Computed values

| Formula | Symmetry | Case | Theory | Volume per atom [A^3/atom] | experimental value |
|---|---|---|---|---|---|
| Ge2C | P3m1 | - | DFT-PBE | 15 | - |
| SnGeSi4 | C222, No. 21 | - | DFT-PBEsol | 23 | - |
| Na3Cr3GeO8 | P2/m, No. 10 | - | SevenNet-l3i5 (machine-learned potential) | 11 | - |
| CoNi3Ge8 | P4/mmm, No. 123 | - | SevenNet-l3i5 (machine-learned potential) | 15 | - |
| ordered VS1.75Se0.25 | R3m, No. 160 | - | DFT-PBE | 18 | - |
| CuV2S4 | Fd-3m, No. 227 | at 4.5 gigapascals | PET-OMat-S (machine-learned potential) | 16 | - |
| cubic K2SnBr6 | Fm-3m | -1.6% biaxial strain in the (001) plane | DFT-r2SCAN | 33 | - |
| Pt2Hg2O7 | Fd-3m, No. 227 | under uniaxial strain of +1% in the [001] direction | PET-OMAD-S (machine-learned potential) | 12 | - |
| SnGe4STe4 | R3m, No. 160 | ε_biax = +2.4% in the (0001) plane | rev-vdW-DF2 | 28 | - |
| Sn3Se2Te | I4/mmm, No. 139 | - | DFT-PBEsol | 28 | - |
| GeSi5 | Pmma, No. 51 | under uniaxial strain of -2.4% in the [010] direction | GFN1-xTB (tight binding) | 22 | - |
| ordered Ge0.5Si0.5O2 | P21, No. 4 | under uniaxial strain of +3% in the [100] direction | PET-OMat-S (machine-learned potential) | 16 | - |
| PtPdGeSi | P21/m, No. 11 | ε_biax = +0.5% in the (100) plane | optB88-vdW | 17 | - |
| Ni2AlAs | Pmc21, No. 26 | ε_biax = -1% in the (010) plane | PET-OMat-S (machine-learned potential) | 13 | - |
| ordered Ga0.5Al0.5N | R3m, No. 160 | ordered, space group R3m, 25% unlike pairs | SevenNet-0 (machine-learned potential) | 11 | - |
| FeZn | Pm-3m, No. 221 | - | optB86b-vdW | 12 | - |
| KLuS2 | R-3m, No. 166 | - | DFT-r2SCAN | 25 | volume = 24.61 Å³/atom (301 K, diffraction) |
| LiZn2InSe4 | I-42m, No. 121 | at 0.5 gigapascals | DFT-PBE | 25 | - |
| Pb3ZrTi2O9 | Pmm2, No. 25 | under uniaxial strain of +1.5% in the [100] direction | DFT-PBEsol | 13 | - |
| InYAl2N4 | Pm | - | PET-OMat-S (machine-learned potential) | 13 | - |
| rutile GeO2 | - | ε_biax = +0.5% in the (001) plane | PET-OMAD-S (machine-learned potential) | 9 | unstrained GeO2 (P42/mnm): volume = 9.21 Å³/atom (diffraction) |
| FeCo2Pt | P2/m, No. 10 | - | DFT (LDA) | 12 | - |
| ordered In0.5Ga1.5O3 | R3, No. 146 | ε_biax = -1% in the (0001) plane | GFN1-xTB (tight binding) | 11 | - |
| ScZrRu3Ni3 | P-4m2, No. 115 | - | PET-OMat-S (machine-learned potential) | 14 | - |